Simulation summary

According to B3LYP, rock salt CaO (space group Fm-3m) ([110], [001] shear strain component = +3.6%) has a calculated band gap of 5.58 eV. When unstrained CaO (Fm-3m) is measured, the band gap is 7.0 eV. At the HISS level, Cu3PSe4 (space group P-43m) (remark: doubtful) shows a calculated band gap of 0.78 eV. Measurements on Cu3PSe4 (Pmn21) find a band gap of 1.4 eV (powder, 295 K, diffuse reflectance). According to r2SCAN+rVV10, AlBN2 (space group Cm) (at 3 GPa) has a calculated band gap of 3.52 eV. At the r²SCAN level, KRbLi2ZrTe4 (space group P2) shows a calculated band gap of 1.89 eV. According to r²SCAN, LuScO2S (space group P4mm) (using the LaScO2S cell parameters) has a calculated band gap of 3.40 eV. At the HSE06 level, CaHgI2 (space group R-3m) (+4.5% isotropic strain within the (11-20) plane) shows a calculated band gap of 4.16 eV. According to M06-HF, Al2PAs (space group R3m) (using the Ga2PAs cell parameters) has a calculated band gap of 6.03 eV. At the HSE06 level, Mn2As (space group P4/nmm) shows a calculated band gap of 0.00 eV. At the HSEsol level, fluorite-type PtSn2 (space group Fm-3m) shows a calculated band gap of 0.00 eV. At the OFR2 level, β-Ti3Au shows a calculated band gap of 0.00 eV. Measurements on it find a band gap of 0 eV (A15, a metal, no gap). At the DD-r2SCANH level, Cs2MgPbS4 (space group I-42m) shows a calculated band gap of 3.39 eV. At the LDA level, Cs4Au4Se2TeS (space group Imm2) (remark: doubtful: it relaxed to a cell whose proportions differ from the given one's by over 8%) shows a calculated band gap of 1.48 eV. At the PBEsol0 level, CuAlCl4 (space group I-4) shows a calculated band gap of 5.41 eV. In experiments on CuAlCl4 (P-42c), the optical gap is 4.3 eV (powder, diffuse reflectance edge). According to HISS, CuNiGe3O8 (space group Cm) (-0.75% biaxial strain in the (100) plane) has a calculated band gap of 4.72 eV. At the v2-sregTM level, V2Ag3Zn (space group P4/mmm) (remark: not the ground state; doubtful) shows a calculated band gap of 0.00 eV. At the r2SCAN+rVV10 level, SnPtS4 (space group P-3m1) (+4.5% uniaxial strain along [1-100]) shows a calculated band gap of 0.67 eV. According to MS-B86bl, HfNb2Au (space group P4/mmm) has a calculated band gap of 0.00 eV. At the HSE06 level, delafossite AgAlO2 (space group R-3m) (+1.6% isotropic strain within the (0001) plane) shows a calculated band gap of 2.85 eV. In experiments on unstrained AgAlO2 (3-layer polytype, R-3m), the band gap is 3.2 eV (powder, diffuse reflectance). According to HSE06, TaIrNi (space group Imm2) has a calculated band gap of 0.00 eV. At the DD-r2SCANH level, CH4 (space group I-43m) (at 1 GPa) shows a calculated band gap of 12.70 eV. According to M08-HX, In4P2AsSb (space group P-42m) has a calculated band gap of 2.54 eV. According to RS-DDH, InS (space group Pnnm) (+0.5% isotropic strain within the (100) plane) has a calculated band gap of 2.07 eV. Experimentally, unstrained InS (β, orthorhombic, Pnnm) has a band gap of 2.07 eV (indirect). According to rMS-RPBEl, Mg2CdZnO4 (space group P-4m2) (+3% biaxial strain in the (001) plane) has a calculated band gap of 1.55 eV. According to r²SCAN, Sc2CuIn (space group P4/mmm) (using the Sc2AuIn cell parameters) has a calculated band gap of 0.00 eV.